DFT results

LaY2Ag6Al6 (Fmmm)
functional: HSE
computed bandgap: 0.00 eV

MnNb8 (I4/mmm), (100) facet, 19.3 Å thick film
functional: r²SCAN+rVV10
surface energy: 2.72 J/m^2

SnSc4C2Se (P-6m2), neutral V(Sc) (site 1 of 2), supercell of 32 atoms
functional: r²SCAN
average outward displacement of the defect's nearest neighbors: 0.156 Å
largest displacement of a host atom: 0.160 Å

ZrCaO3, (010)-oriented film, thickness: approx. 10 Å, indexing: ordered cell, substitution: Zn for outermost Ca
functional: GGA-PBEsol
VBM depth below vacuum: 6.13 eV

WSiO4 (I-4m2)
functional: SOGGA11
average volume per atom: 10.9 A^3/atom

ZnAgAu2 (P4/mmm), (110) facet, 4.2 Å thick film
functional: r²SCAN+D3(BJ)
computed bandgap: 0.00 eV

η-carbide-type Cu3Ti3O
functional: SevenNet-l3i5 (machine-learned potential)
ΔEf: -0.86 eV/atom

NiO (I4/mmm)
functional: LAK
computed bandgap: 1.08 eV
experiment: NiO (rock-salt): band gap 4.0 eV (approximate)

Zr2NbBi (P4/mmm)
functional: GGA-PBEsol
elastic-constant Debye temperature TD: 293.6 K

Pt3Ba (R-3m), (11-20) facet, 9.1 Å thick film
functional: r²SCAN
average nearest-neighbour interatomic distance: 2.712 Å
geometric slab thickness excluding atomic radii: 6.768 Å
smallest interatomic separation: 2.607 Å

NdB3O6 (C2/c)
functional: r²SCAN
magnetic moment: 0.30 μB/atom

InNi3 (I4/mmm), (100) facet, 5.7 Å thick film
functional: GGA-PBEsol
computed bandgap: 0.00 eV
experiment: bulk InNi3 (P63/mmc): band gap 0 eV (a metal, no gap)